Simulation summary

## C10H12N2O8S2 (P-1)
HSE06+D3 results
volume: 10 Å³ per atom
experiment: volume 10.53 Å³/atom (diffraction)

## L12 Pt3Ga (Pm-3m), +2.25% shear strain between [110] and [001]
r2SCAN results
calculated band gap: 0.0 eV

## LiUFe4Sb4 (Cmmm)
r2SCAN results
volume: 20 Å³ per atom

## NaBaAs (P-62m)
LDA results
calculated band gap: 0.6 eV

## Ba2N (R-3m)
r2SCAN+D3(BJ) results
formation energy: -0.6 eV per atom

## Ni3Si (Fm-3m), on the lattice of Fe3Si
PBEsol+DMFT results
calculated band gap: 0.0 eV
experiment: unstrained Ni3Si (Pm-3m): band gap 0 eV (metallic, no gap)

## PN9 (R-3)
rev-vdW-DF2 results
volume: 15 Å³ per atom

## TiCo3Ni2 (Amm2)
PET-OMat-S (machine-learned potential) results
bulk modulus: 176 GPa